Computed values

When Y2RuZnC in P4/mmm ((100) biaxial strain, ε = -2%) is calculated with r2SCAN, the volume per atom is 18 Å³/atom.
When FeIrNi6 in P4/mmm is calculated with PET-OMat-S (machine-learned potential), the volume per atom is 12 Å³/atom.
We ran MACE-MPA-0 (machine-learned potential) on Ti3VC2P2 in P-3m1 and found that its volume per atom is 12 Å³/atom.
We ran PBEsol on AuSn4InSb4 in P2 (-1% strain applied along the [001] axis) and found that its volume per atom is 26 Å³/atom.
When Sr3MoO6 in C2/m is calculated with r2SCAN, the volume per atom is 15 Å³/atom.
We ran r2SCAN on MoFeIrSi in R3m and found that its volume per atom is 13 Å³/atom.
When NbPt2Al in Fm-3m is calculated with PET-OMAD-S (machine-learned potential), the volume per atom is 16 Å³/atom.
We ran r2SCAN on LiC2Se2 in C2/m and found that its volume per atom is 21 Å³/atom.
We ran EAM (force field) on L10 FeNi in P4/mmm and found that its volume per atom is 11 Å³/atom. Experiment gives it a volume of 11.49 Å³/atom (diffraction).
We ran PBEsol on BaCaNH in P63mc (+1.2% strain applied along the [0001] axis) and found that its volume per atom is 19 Å³/atom.
We ran r2SCAN on Ti12AlSi5C6 in P-62m and found that its volume per atom is 13 Å³/atom.
When ilmenite-type zinc metasilicate ((10-10) biaxial strain, ε = +2%) is calculated with rigid-ion Morse (force field), the volume per atom is 9 Å³/atom. In the lab, unstrained ZnSiO3 (C2/c) shows a volume of 11.05 Å³/atom (diffraction).